First-principles data

## tungsten diphosphide (WP2) (space group Cmc2_1), shear strain of +6.75% between the [001] and [100] directions
HSEsol results
calculated band gap: 0.00 eV
lab value: unstrained WP2 (Cmc21): band gap = 0 eV (a metal, no gap)

## Hg8Se3Te5 (space group P3m1)
MS-PBEl results
calculated band gap: 0.00 eV

## Na2SnBrI3 (space group I4mm), at 6 gigapascals
GW (G0W0 from r2SCAN) results
calculated band gap: 0.61 eV

## Zr2Ti2CrN5 (space group Cm), spins parallel
hybrid DFT (HSE06) results
calculated band gap: 0.00 eV